With PBE, we obtain for the (11-20) facet of rhombohedral CsNaCl2 in R-3m (t_film = 6.7 Å) an E_surf of 0.16 J/m^2.
Calculations on a two-dimensional (2D) nanosheet of orthorhombic WMoSe2Te2 in Pmn2_1 (number of layers: 1) with LDA (remark: doubtful) yield a work function of 4.70 eV.
With PET-MAD-S 1.6 (machine-learned potential), we obtain for the (0001) facet of α-quartz germanium(IV) oxide (t_film = 7.7 Å) an E_surf of 1.00 J/m^2.
With PBE, we obtain for dhcp cobalt metal a N(E) within ~0.2 eV of EF of 0.930 states/eV per atom, an avg. Fermi velocity vF of 3.195 10⁵ m/s, a spin polarization around the Fermi energy of -67.26 % and a largest local spin magnetic moment μ_spin of 1.653 μB. In the lab, Co (phase not stated) shows an ordered moment of 1.71 μB (for Co, net of 3d and 4s parts, neutron diffraction).
With PBE, we obtain for Al6AsP2Sb3 in Pmm2 a ΔE_mix vs. Pmm2 Al2AsSb and Pmm2 Al2PSb of 1.493 meV per atom.
With PBE+D3, we obtain for monoclinic CdAu3P6 in C2 (remark: doubtful: it includes the strain energy of another functional's geometry) a ΔE_mix vs. C2/m Au2P3 and C2/m Cd2P3 of -24.08 meV per atom.
With PBEsol, we obtain for trigonal MnCoS2 in P-3m1 (remark: doubtful) an avg. Fermi velocity vF of 3.024 10⁵ m/s.
Calculations on the (11-20) facet of rhombohedral InGaPAs in R3m (t_film = 6.1 Å) with LDA yield a calculated band gap Eg of 0.26 eV.
Calculations on orthorhombic CuTiCrS4 in Imma with PBEsol yield a N(E) within ~0.4 eV of EF of 0.324 states/eV per atom, a spin polarization around the Fermi energy of 24.93 %, a largest local spin magnetic moment μ_spin of 2.660 μB and a ΔE_mix vs. Fd-3m CuTi2S4 and Fd-3m CuCr2S4 of -1.589 meV per atom.
With LDA, we obtain for the (001) facet of C49-titanium disilicide (t_film = 3.6 Å) a work function of 4.52 eV. Experiment gives TiSi2 (Fddd) a work function of 4.1 eV.
Calculations on a neutral vacant selenium site in a sheet of Al2SeS (36-atom cell, chemical potentials of the pure elements) with PBE+D3 (remark: doubtful: it includes the strain energy of another functional's geometry) yield a formation energy of 2.61 eV.
With PBE, we obtain for a (11-20) thin film of ScInN2 (~7 Å thick) an EA of 3.27 eV.
With PET-OMat-S (machine-learned potential), we obtain for the (010) facet of orthorhombic Zr3TiN2 in Amm2 (t_film = 11.5 Å) an E_surf of 1.89 J/m^2.
Calculations on substitutional selenium on the tellurium site (site 2 of 2) in monoclinic CsRbIn2Te4 in C2 (sublattice concentration 1/16) with PBEsol yield a unit-cell parameter a of 8.923 Å, a unit-cell parameter b of 12.00 Å, a c-axis lattice parameter of 7.104 Å, a mean dopant–neighbour distance over the 2 closest atoms of 2.622 Å and a volume change per atom of -0.759 %.
With rVV10, we obtain for a two-dimensional (2D) nanosheet of orthorhombic germanium(II) selenide (2-layer slab) a reciprocal of the direction-averaged inverse hole effective mass of 0.276 mₑ.
Calculations on substitutional gallium on the tin site in cubic AgSn2 in Fm-3m (sublattice concentration 1/16) with r2SCAN+D3(BJ)+SOC (remark: doubtful) yield a N(E) within ~0.4 eV of EF of 0.463 states/eV per atom.
Calculations on rhombohedral InGa2Al2As5 in R3m with PBE (remark: doubtful: the gap is so narrow that the bands may be inverted) yield a conduction-band effective mass of 0.03 mₑ.
Calculations on a neutral vacant zirconium site in C14 zirconium dialuminide in P6_3/mmc (36 atoms/cell) with optB88-vdW yield a N(E) within ~0.4 eV of EF of 0.369 states/eV per atom.
Calculations on the (100) facet of orthorhombic PtNiGe in Pmmn (t_film = 7.0 Å) with r2SCAN yield an E_surf of 1.28 J/m^2.
Calculations on L12 Fe3Ni in Pm-3m with WC yield a N(E) within ~0.2 eV of EF of 1.372 states/eV per atom, an avg. Fermi velocity vF of 2.561 10⁵ m/s, a spin polarization around the Fermi energy of -5.39 % and a largest local spin magnetic moment μ_spin of 2.169 μB.
Calculations on the (111) facet of vacancy-ordered double perovskite cesium chlorostannate (t_film = 6.2 Å) with LDA yield a calculated band gap Eg of 2.49 eV. Experimentally, bulk Cs2SnCl6 (cubic vacancy-ordered perovskite, Fm-3m) has an optical gap of 4.4 eV (powder, optical absorption).
Calculations on the (11-20) facet of trigonal MgZnSe2 in P3m1 (t_film = 4.1 Å) with PBEsol yield a calculated band gap Eg of 2.91 eV.
Calculations on orthorhombic Zr2HfTiO8 in Immm with MACE-MPA-0 (machine-learned potential) yield a cell volume per atom of 12.5 A^3/atom.
With rev-vdW-DF2, we obtain for a neutral vacant vanadium site in hexagonal CrVSe2Te2 in P-6m2 (24 atoms/cell) (remark: doubtful) a N(E) within ~0.4 eV of EF of 0.596 states/eV per atom.